Simulation summary

Q: What does r2SCAN+rVV10 give for a (100)-oriented ordered Mg₀.₈Cd₀.₂S surface [I4̄m2] (t_film = 6.0 Å)?
A: The theoretical lowest direct band-gap energy E_dir is 3.084 eV.

Q: What does SevenNet-l3i5+D3(BJ) (machine-learned potential) give for 1T-HfS₂?
A: The cell volume per atom is 21.6 A^3/atom.

Task: estimate the DFT-r2SCAN result for LaLuAl₂O₆ [I4̄2m].
Answer: hole effective mass mh* harmonically averaged over directions 1.137 m_e

Q: What does DFT (LDA) give for a neutral missing Ga atom in Hf₆FeGa₂ [P6̄2m] (27-atom cell, μi = μi(pure element)) (remark: doubtful: it includes the strain energy of another functional's geometry)?
A: The energy of formation is 3.38 eV.

Q: What does r2SCAN+D4 give for a neutral O vacancy in Ca3Cu2O4Cl2 [I4/mmm] (44-atom cell, from the pure elements) (remark: doubtful: it includes the strain energy of another functional's geometry)?
A: The energy of formation is 3.07 eV.

Task: estimate the DFT-r2SCAN result for ordered LaMg₀.₇₅Zn₀.₂₅ [Im3̄m].
Answer: formation energy from the elements -0.16 eV atom⁻¹

Task: estimate the PBE+D3(BJ) result for a (101̄0)-oriented HgTe surface [P3₂21] (t_film = 15.1 Å).
Answer: theoretical lowest direct band-gap energy E_dir 0.970 eV
In the lab, bulk HgTe (F-43m) shows a band gap of 0 eV (a semimetal, at an unstated temperature).

Task: estimate the DFT-PBEsol result for Sr2GaTaO6 [I4/m].
Answer: cell volume per atom 12.2 A^3/atom
In experiments on it, the volume is 12.27 Å³/atom (298 K, diffraction).

Q: What does PET-MAD-S 1.6 (machine-learned potential) give for Th3Sc [Pm-3m]?
A: The formation energy from the elements is -0.03 eV atom⁻¹.

Task: estimate the DFT-r2SCAN result for Ga2AsN [Cm].
Answer: average distance d_avg from N to the 4 nearest atoms 2.007 Å and average distance d_avg from As to the 4 nearest atoms 2.419 Å

Task: estimate the DFT-PBEsol result for the (100) surface of InGaSTe [Pmn21] (8.2 Å film).
Answer: ionization energy 5.41 eV

Task: estimate the WC result for Ga₂BAl₃As₆ [P31m].
Answer: hole effective mass mh* harmonically averaged over directions 0.181 m_e

Q: What does DFT-r2SCAN give for As substituting for Se (next to 2 Hf and 1 Ta) in HfZrTa2Se8 [P2/m] (12.5% As)?
A: The average DOS within approximately ±0.4 eV of the Fermi level is 0.302 states/eV per atom.

Task: estimate the PBE+D2 result for InGaS₃ [R32] (remark: doubtful: it includes the strain energy of another functional's geometry).
Answer: formation energy from the elements -0.50 eV atom⁻¹

Task: estimate the DFT-PBEsol result for β-HgS [F-43m].
Answer: cell volume per atom 25.5 A^3/atom
Experiment gives HgS (F-43m) a volume of 25.05 Å³/atom (diffraction).

Task: estimate the r2SCAN+D3(BJ) result for a (110)-oriented ordered Ta₀.₅Nb₀.₅C surface [P4/mmm] (t_film = 6.7 Å) (remark: doubtful).
Answer: average DOS within approximately ±0.2 eV of the Fermi level 0.368 states/eV per atom